Calculated properties

Compound; Symmetry; System; experiment; Theory; Remark; Result
Cs₃RbS₂; P4̄m2; selenium-for-sulfur substitution, 1 out of 16; -; r2SCAN+rVV10; -; "theoretical max. energy gap near EF 2.126 eV; theoretical E_LUMO − E_HOMO 2.126 eV"
BaNb5O8; P4/m; neutral Ar interstitial, 28-atom cell; -; r2SCAN+D3(BJ)-ATM; -; density of states within about 0.4 eV of the Fermi energy 0.168 states/eV per atom
MgZn₂O₃(112̄0) surface; P3̄m1; film 9.0 angstroms in thickness; MgZn2O3 (alloy, P63mc): band gap 3.99 eV (film, optical transmission); HISS; -; theoretical energy band gap 3.14 eV
NbRu3Si2; P4/mmm; neutral Ru-on-Si antisite, 24-atom cell; -; LDA; doubtful; density of states within about 0.4 eV of the Fermi energy 0.632 states/eV per atom